We ran DFT (PBEsol) on La2O2Se (I4/mmm) (+1% biaxial strain in the (001) plane) and found that its energy difference ΔE with respect to the unstrained lattice is 2.075 meV/atom and its average in-plane normal stress (+ tensile, − compressive) is 1.764 GPa. We ran DFT (r2SCAN) on Ti3Mg2 (R-3m) (remark: without LO-TO splitting) and found that its highest optical phonon frequency at Γ is 300 cm^-1. When PbGeSi2O8 (Immm) is calculated with DFT (PBEsol), the aggregate shear-wave velocity V_S is 4.057 km s⁻¹ and the θ_D from the mean sound velocity is 631.6 K. We ran DFT (PBEsol) on TiHfTaGe6 (P2) (at 1.5 GPa) and found that its cell volume per atom is 16 Å3/atom. We ran PET-MAD-S 1.6 (machine-learned potential) on Na2LiTl2Br5 (C2/m) and found that its bulk modulus K is 20 GPa. When ZrAuIn2 (P4/mmm) is calculated with hybrid DFT (HSE06), the cell volume per atom is 21 Å3/atom. We ran rVV10 on SrKTlO2 (C2/m) and found that its cell volume per atom is 21 Å3/atom. We ran DFT (r2SCAN) on NaLa2FeO6 (R-3) and found that its formation energy from the elements is -2.7 eV per atom. We ran optB86b-vdW on V2GaC MAX phase (+1.5% biaxial strain in the (0001) plane) and found that its electronic DOS in a window of about ±0.2 eV centered on the Fermi energy is 0.585 states/eV per atom, its energy difference ΔE with respect to the unstrained lattice is 5.176 meV/atom and its average in-plane normal stress (+ tensile, − compressive) is 4.658 GPa. We ran SOGGA11 on SrCaO2 (I41/amd) and found that its calculated E_g is 3.6 eV. We ran DFT (PBEsol) on Al3B2As5 (R3m) (+2.4% biaxial strain in the (10-10) plane, other dimensions held) (remark: without LO-TO splitting) and found that its highest optical phonon frequency at Γ is 622 cm^-1. When Sn2F3Br (Cmcm) is calculated with hybrid DFT (HSE06), the calculated E_g is 3.5 eV. When half-Heusler LiAlGe is calculated with revTPSS, the calculated E_g is 0.0 eV. We ran PBEsol+SOC on MnO (Cmc21) and found that its largest single-site spin moment (m_max) is 4.168 μB and its largest absolute orbital contribution to an atom's magnetic moment is 0.001 μB. Experimentally, MnO (Fm-3m) has an ordered moment of 5 μB (for Mn, neutron diffraction). We ran AM05 on Sc2NiBi (Amm2) and found that its cell volume per atom is 21 Å3/atom. We ran SevenNet-0+D3(BJ) (machine-learned potential) on CdBiO2Cl (P21/m) and found that its cell volume per atom is 19 Å3/atom. In experiments on it, the volume is 18.65 Å³/atom (293 K, diffraction). When Na2AgCl3 (Immm) is calculated with DFT (PBEsol) (remark: doubtful), the hole effective mass (harmonic mean over directions) is 1.393 mₑ. We ran MACE-MPA-0+D3(BJ) (machine-learned potential) on ScOBr (Imma) and found that its lowest zone-center optical phonon frequency (negative if imaginary) is 51.03 cm^-1. When Sr2Mg4Pt2SnPb (Amm2) is calculated with DFT (r2SCAN), the formation energy from the elements is -0.6 eV per atom. We ran DFT (r2SCAN) on TiPt4Al (Cmmm) (on the lattice of TiCu4Al) (remark: without LO-TO splitting) and found that its highest optical phonon frequency at Γ is 390 cm^-1. When NbAlC (P4/nmm) is calculated with WC (remark: doubtful: it includes the strain energy of another functional's geometry), the formation energy from the elements is -0.3 eV per atom. When rocksalt LiH is calculated with PET-OMAD-S (machine-learned potential), the bulk modulus K is 37 GPa. Experimentally, it has a bulk modulus of 34.8 GPa (polycrystal, 298 K, isothermal, 7Li isotope, Born-Mayer fit, static compression). We ran GW (G0W0 from PBE) on rhombohedral BaTiO3 and found that its calculated E_g is 3.8 eV. In experiments on BaTiO3 (P4mm), the band gap is 3.3 eV (n-type). When cotunnite-type BaH2 is calculated with DFT (PBEsol), the Voigt–Reuss–Hill shear modulus is 16.77 GPa, the Hill Young's modulus E_H is 42.83 GPa, the ν (Hill average) is 0.277, the polycrystalline longitudinal sound velocity is 3.511 km s⁻¹ and the aggregate shear-wave velocity V_S is 1.951 km s⁻¹. When Cd2YBiO6 (R3) is calculated with r²SCAN+rVV10, the formation energy from the elements is -1.9 eV per atom. When TiClI3 (P63mc) is calculated with optB88-vdW, the cell volume per atom is 40 Å3/atom. We ran vdW-DF on FeSnF6 (R-3) and found that its electronic DOS in a window of about ±0.2 eV centered on the Fermi energy is 0.534 states/eV per atom, its spin polarization near the Fermi level is -91.74 % and its largest single-site spin moment (m_max) is 3.837 μB. We ran PET-OMat-S (machine-learned potential) on Na2HgS2 (I4/mmm) and found that its formation energy from the elements is -0.8 eV per atom. We ran DFT (r2SCAN) on CsScGeBr6 (P312) (remark: doubtful) and found that its hole effective mass (harmonic mean over directions) is 5.898 mₑ. We ran vdW-DF3-opt1 on SrLaPd2Sb2 (P-3m1) and found that its calculated E_g is 0.0 eV. When Al3P2Sb (I-4m2) (+2% uniaxial strain along [001]) is calculated with DFT (r2SCAN), the cell volume per atom is 23 Å3/atom. We ran DFT (PBEsol) on MnPtNi4 (Cmmm) (+1.5% uniaxial strain along [100], other dimensions held) and found that its electronic DOS in a window of about ±0.2 eV centered on the Fermi energy is 1.052 states/eV per atom, its spin polarization near the Fermi level is -35.01 %, its largest single-site spin moment (m_max) is 3.320 μB, its energy difference ΔE with respect to the unstrained lattice is 2.443 meV/atom and its uniaxial normal stress (compression negative) is 4.444 GPa.